Computed values

Hg2TiTeS (space group P-3m1) by DFT-r2SCAN => volume 26.2 Å³ per atom
FeNi3 (space group Cmmm) by DFT-r2SCAN => volume 10.9 Å³ per atom; vs experiment: FeNi3 (Pm-3m): volume = 11.14 Å³/atom (diffraction)
ZrSe2 (space group Fd-3m) by DFT-HSE06 => volume 26.6 Å³ per atom
Cs2SrF4 (space group I4/mmm) by revTPSS => volume 24.5 Å³ per atom
LaNi2Ir3 (space group Cm) by DFT-r2SCAN => volume 16.7 Å³ per atom
CsLi3Ba4As3 (space group P-6m2) by r²SCAN+rVV10 => volume 36.2 Å³ per atom
SrLaMnAlO6 (space group P63/mmc) by r²SCAN+rVV10 => volume 11.0 Å³ per atom
SrBe2N2 (space group I4/mcm) by DFT-HSE06 => volume 11.8 Å³ per atom; vs experiment: volume = 11.93 Å³/atom (diffraction)
Cu2BeSiTe4 (space group I-4) by HSEsol => volume 24.4 Å³ per atom
Zr6IrTe2 (space group P-62m) by DFT-r2SCAN => volume 21.8 Å³ per atom
L12 TiRh3 by DFT-r2SCAN => volume 13.9 Å³ per atom; vs experiment: volume = 13.96 Å³/atom (diffraction)
AcAt3 (space group P6_3/m) by r²SCAN+rVV10 => volume 45.2 Å³ per atom
BiIn3Te4 (space group Pm-3m) by r²SCAN+rVV10 => volume 31.0 Å³ per atom
CaCu4Al (space group Cmmm) by DFT-r2SCAN => volume 15.4 Å³ per atom
Ga27As25N2 (space group P1) by DFT-HSE06 => volume 21.8 Å³ per atom
Ni2VRe2AsO14 (space group P-31c) by r²SCAN+U+rVV10 => volume 12.1 Å³ per atom